First-principles data

formula	symmetry	system	functional	remark	result	expt.
hafnium germanate (HfGeO₄)	P4̄m2, tetragonal	same cell size and shape as HfZrO₄	PBEsol	doubtful: the gap is so narrow that the bands may be crossed or inverted	calculated band gap 0.1 eV	-
wurtzite InAs	P63mc	-	optB88-vdW	-	bulk modulus 48 GPa	InAs (F-43m): bulk modulus 58 GPa (300 K)
InGaSb₂	P3m1, trigonal	P = 6 GPa	PBEsol	-	volume 28 Å³/atom	-
C14 Laves phase TiCr₂	-	-	PBEsol	-	volume 13 Å³/atom	volume 14.05 Å³/atom (diffraction)
Mo₄SSe₇	Pm, monoclinic	uniaxial strain ∥ [100]: +1.2%	GFN1-xTB (tight binding)	doubtful: it relaxed to a cell whose proportions differ from the given one's by over 8%	hole mass (harmonic mean over directions) 1.240 m_e; energy relative to the unstrained cell 1.057 meV/atom; uniaxial stress, positive in tension 1.391 GPa	-
AgLi₂F₃	I4/mmm, tetragonal	-	PBE	-	calculated band gap 1.1 eV	-
Fe₃Co₅B₄	Amm2, orthorhombic	+3% strain along [010], no Poisson relaxation	PBE	doubtful	energy relative to the unstrained cell 7.851 meV/atom	-
Hf3N2O3	Cmcm	-	rev-vdW-DF2	-	hole mass (harmonic mean over directions) 1.007 m_e	-
lanarkite (Pb₂SO₅)	-	(001)-plane biaxial strain: +2%	PET-OMAD-S (machine-learned potential)	-	energy relative to the unstrained cell 3.331 meV/atom; mean in-plane stress, positive in tension 1.623 GPa	-
CoPt3Ge2Si2	Pm	-	r²SCAN	-	density of states within about 0.2 eV of the Fermi level 0.281 states/eV per atom	-
In2GaAlAs4	P-4m2	on the lattice of In2GaAlSb4	PBEsol	-	lowest optical phonon at the zone centre (negative if imaginary) 48.38 cm⁻¹	-
RuVSi₄	P4/mmm, tetragonal	-	PBEsol	-	density 5.072 g/cm³; mean distance to the nearest neighbour 2.477 Å; lattice constant a 3.496 Å; lattice constant c 7.080 Å; mean distance from the V site to its 8 nearest neighbours 2.499 Å	-
Sb	Pm-3m	at 3 GPa	PBE	-	mean Fermi velocity 16.20 10⁵ m/s	-
sodium lutetium sulfide (NaLuS₂)	R3̄m, rhombohedral	-	PBEsol+D3	without LO-TO splitting	highest zone-center phonon 293 cm-1	-
In₄GaPAs₄	R3m, rhombohedral	-	PBEsol	-	volume 27 Å³/atom	-
La₂Al₂I	P6₃/mmc, hexagonal	-	PET-OMat-S (machine-learned potential)	-	volume 30 Å³/atom	volume 29.14 Å³/atom (diffraction)
copper iron selenide (CuFeSe₂)	P4̄2m, tetragonal	-	r²SCAN	not the ground state; doubtful: it includes the strain energy of another functional's geometry	formation energy -0.2 eV/atom	-
Mg₃ZnO₄	Pmm2, orthorhombic	-	vdW-DF-cx	-	volume 11 Å³/atom	-
Pt₄GeSi₃	Pm, monoclinic	-1.5% strain along [010], no Poisson relaxation	PBEsol	-	mean distance to the nearest neighbour 2.429 Å; shortest distance from Ge to its first shell of neighbours 2.497 Å; longest distance from Ge to its first shell of neighbours 2.880 Å	-
TiPtSe₂Te₂	P3̄m1, trigonal	-	LDA	doubtful: it includes the strain energy of another functional's geometry	formation energy -0.7 eV/atom	-
NbSiAs	P4/nmm, tetragonal	-	PBE	-	volume 16 Å³/atom	volume 16.04 Å³/atom (diffraction)
cadmium iodide (CdI₂)	-	sheet, biaxial in-plane strain ε = +2%	r²SCAN	-	electron effective mass 0.50 m_e	-
TiSnSe₄	-	sheet	PBEsol	-	work function 5.8 eV	-
RuNiGe₂	P2₁, monoclinic	(010)-plane biaxial strain: +1.5%	PBE	-	longest distance from Ru to its first shell of neighbours 3.039 Å; strain normal to the (010) plane -1.535 %	-
SiGe	R3̄m, rhombohedral	uniaxial strain ∥ [112̄0]: +1%	Tersoff (force field)	-	energy relative to the unstrained cell 0.964 meV/atom; uniaxial stress, positive in tension 1.448 GPa	-
HZO (HfZrO₄)	P3̄m1, trigonal	+2.25% [11̄00]/[112̄0] shear strain	PBE+D3(BJ)	-	energy relative to the unstrained cell 3.057 meV/atom; shear stress 3.099 GPa	-
L12 NbRu₃	-	(001)-plane biaxial strain: -2.4%	PBEsol	-	volume 14 Å³/atom	-
SnSiO₄	P2, monoclinic	-	PBEsol	-	electron effective mass 0.48 m_e	-
Ruddlesden-Popper Sr₂ZrO₄	-	(001)-plane biaxial strain: +0.8%	r²SCAN	-	volume 16 Å³/atom	-
MnP-type nickel monosilicide	-	+3% [010]/[100] shear strain	PBE	-	density of states within about 0.2 eV of the Fermi level 0.265 states/eV per atom	-
silver (Ag)	-	-	EAM (force field)	-	longitudinal speed of sound in a polycrystal 3.706 km/s; transverse speed of sound in a polycrystal 1.687 km/s; elastic Debye temperature 219.8 K	longitudinal speed of sound 3640 m/s (fcc, 293 K), transverse speed of sound 1.59 km/s (293 K, isotropic solid), Debye temperature 212 K
Pb2FeTeO6	Fm-3m	-	PBEsol	-	magnetic moment 0.4 μB/atom	-